First-principles data

r2SCAN predicts that the tungsten nickel boride WNiB (space group C2/m, #12) has an incompressibility of 326 GPa.

r2SCAN+rVV10 predicts that Y3N2F2 (space group R-3m) has a ρ_calc of 5.63 g/cm³, a decomposition energy (negative if stable) of 15 meV per atom, a cohesive energy per atom of 6.36 eV atom⁻¹ and a density of states at the Fermi level of 0.14 per eV per atom.

r2SCAN gives the Pd-Ga-Al compound Pd4GaAl4 (space group P-4c2, #116) a ρ_calc of 6.70 g/cm³, a decomposition energy (negative if stable) of 260 meV per atom, a cohesive energy per atom of 4.30 eV atom⁻¹ and a density of states at the Fermi level of 0.32 per eV per atom.

When La2NiO4 (P42/ncm) is measured, the volume is 13.51 Å³/atom (diffraction). r2SCAN predicts that the lanthanum nickel oxide La2NiO4 (space group P42/ncm, #138) has an atomic volume of 13.6 Å³/atom.

r2SCAN gives the scandium hafnium nitride ScHf5N5 (space group C2/m, #12) a modulus of rigidity (G) of 143 GPa and a Young's modulus E of 357 GPa.

r2SCAN+rVV10 gives neptunium(III) telluride (space group R-3m, #166) a modulus of rigidity (G) of 13 GPa and a Young's modulus E of 33 GPa.

r2SCAN predicts that CsNa3Li12Ge4O16 (space group I4/m) has a modulus of rigidity (G) of 37 GPa and a Young's modulus E of 95 GPa.

In the lab, PbSb2O6 (P-31m) shows an optical gap of 3.54 eV (taking the edge as indirect, at an unstated temperature, by diffuse reflectance, on a powder). HSE06 gives rosiaite-type lead metaantimonate a calculated electronic band gap of 3.32 eV.

the Hubbard-I limit (on PBEsol, with multiplets scaled to measurement) predicts that SmSr4AsS4 (space group I4/m, #87) has a f-ion valence in the Hubbard-I approximation of 3 and an energy cost of promoting an electron from the occupied bands into the f states within Hubbard-I of 1.8 eV.

G₀W₀@r2SCAN predicts that Bi2O(SeO3)(SeO4) (space group C2/c) has a calculated G0W0 band gap of 4.56 eV.

r2SCAN predicts that the manganese iron nickel germanide Mn2FeNiGe2 (space group P21/m, #11) has an atomic volume of 13.3 Å³/atom.

learned potential, on a structure that it relaxed and DFT didn't predicts that the (10-11) facet of Pt-Hg-Cd compound PtHgCd (space group P-62m, #189) (slab: large) has a MLIP adsorption energy of O (MLIP-relaxed structure, no DFT relaxation) of 1.56 eV, an OH adsorption energy E_ads by machine-learned force field (MLFF-optimised geometry, not re-optimised with DFT) of 0.19 eV and a MLIP adsorption energy of O relative to that of OH (MLIP-relaxed structure, no DFT relaxation) of 1.37 eV.

r2SCAN gives cesium aluminum tungstate (space group P-3m1, #164) a modulus of rigidity (G) of 26 GPa and a Young's modulus E of 62 GPa.

r2SCAN+U+rVV10 gives the calcium nickel oxide CaNi4O8 (space group P63/mmc, #194) a modulus of rigidity (G) of 59 GPa and a Young's modulus E of 150 GPa.

r2SCAN gives Hg2Cd3TeS4 (space group I-4m2) a clamped-ion permittivity ε∞ computed with the r2SCAN functional of 8.81.

r2SCAN predicts that Ge7SiO16 (space group Pmmm) has an atomic volume of 9.1 Å³/atom.

r2SCAN gives the lithium copper oxide LiCuO2 (space group Cmcm, #63) an E_form of -1.25 eV atom⁻¹.

r2SCAN gives the (10-17) surface of SnGeTe2 (space group R3m) a specific surface energy of 0.20 J/m².

r2SCAN gives the Ni-Pt compound Ni7Pt5 (space group P2, #3) an incompressibility of 218 GPa.

Experimentally, Ni2ZrSn (MnCu2Al type (Heusler), Fm-3m) has a density of 8.82 g/cm³ (X-ray density, X-ray powder diffraction). r2SCAN gives the Ni-Zr-Sn compound Ni2ZrSn (space group P63/mmc, #194) a ρ_calc of 8.58 g/cm³, a decomposition energy (negative if stable) of 44 meV per atom, a cohesive energy per atom of 5.09 eV atom⁻¹ and a density of states at the Fermi level of 0.76 per eV per atom.

r2SCAN+U predicts that NaCaMnV2P3O12 (space group C2/c, #15) has a calculated minimum direct band gap of 2.26 eV.

an optimally tuned hybrid (PBE-based, with a spin-orbit correction) predicts that ZrAcO2N (space group Pnma, #62) has a calculated Eg,dir − Eg,fund (OT hybrid functional) of 0.00 eV.

r2SCAN+rVV10 gives the gold rhodium sulfide AuRh2S4 (space group P2/m, #10) a calculated electronic band gap of 0.00 eV.

r2SCAN+rVV10 predicts that the cesium calcium zinc chloride Cs2CaZnCl6 (space group Fm-3m, #225) has a STH binding energy of 0.71 eV and a hole polaron level depth (ε_pol − E_VBM) of 2.53 eV.

r2SCAN+rVV10 gives Y2WO6 (space group P212121) an incompressibility of 152 GPa.

r2SCAN+rVV10 predicts that Mo3Hg2I7Br (space group P-1, #2) has a modulus of rigidity (G) of 5 GPa and a Young's modulus E of 14 GPa.

r2SCAN+rVV10 predicts that the K-Ga-Sn compound K2Ga7Sn (space group P-4m2, #115) has an elongation of the equilibrium crystal shape of 1.21, a flatness of the crystal's equilibrium form of 1, a relative area of the most exposed facet family in the Wulff construction of 44 %, a weighted surface energy γ̄ (Wulff shape) of 0.68 J/m², a ΔEf (5 nm particle) of -0.071 eV atom⁻¹ and a Wadell sphericity of the Wulff polyhedron of 0.95.

r2SCAN+rVV10 predicts that Li2VO3(OH) (space group P21) has a calculated minimum direct band gap of 4.19 eV.

RPBE gives the (100) surface of Ta4C3N (space group Pm-3m) an E_ads(C) from RPBE of 2.75 eV.

r2SCAN predicts that the (001) facet of sodium tungsten oxide NaWO3 (space group P4/mbm, #127) has a specific surface energy of 1.22 J/m².

r2SCAN predicts that the (110) surface of Al2Zr2S2F7 (space group I4/mmm) has a workfunction of 5.13 eV.

r2SCAN+rVV10 gives Si3O5S (space group C2/m, #12) an atomic volume of 19.5 Å³/atom.